TiWC2 (R3m) by r²SCAN => formation enthalpy -0.60 eV atom⁻¹
Sc2IrPt (Fm-3m) by PBE => formation enthalpy -1.10 eV atom⁻¹
NaYBe2F8 (I-4m2) by HSE06 => formation enthalpy -3.66 eV atom⁻¹
copper germanium selenide (C2) by r²SCAN => formation enthalpy -0.24 eV atom⁻¹ [expt.: Cu2GeSe3 (Cc): formation enthalpy = -173.9 kJ/mol (powder, 298 K, EMF with a solid Cu+ electrolyte)]
strontium carbonate (Ama2) by PBE => formation enthalpy -2.23 eV atom⁻¹ [expt.: SrCO3 (strontianite, Pnma): formation enthalpy = -1218 kJ/mol (298 K)]
SrMgSi (P4/nmm) by r²SCAN => formation enthalpy -0.48 eV atom⁻¹
Ba2MgCd3Bi4 (P-4m2) by r²SCAN+rVV10 => formation enthalpy -0.59 eV atom⁻¹
rocksalt silver fluoride by r²SCAN => formation enthalpy -1.14 eV atom⁻¹ [expt.: formation enthalpy = -48.5 kcal/mol (NaCl type, 298 K)]
HfFe2Ge2 (Pbcm) by r²SCAN => formation enthalpy -0.28 eV atom⁻¹
RbFe2Se3 (Cmcm) by r²SCAN => formation enthalpy -0.81 eV atom⁻¹
BaFeH8 (I41/amd), no spin by r²SCAN => formation enthalpy -0.17 eV atom⁻¹
Np2Pt2In (P4/mbm) by PBE => formation enthalpy -0.51 eV atom⁻¹
AgTi2S4 (Fd-3m) by r²SCAN => formation enthalpy -1.26 eV atom⁻¹
ScTiN2 (I41/amd) by r²SCAN => formation enthalpy -2.04 eV atom⁻¹
CuMoS2 (Pc) by r²SCAN => formation enthalpy -0.52 eV atom⁻¹
MgMnVTe3 (P-6m2) by r²SCAN+rVV10 => formation enthalpy -0.72 eV atom⁻¹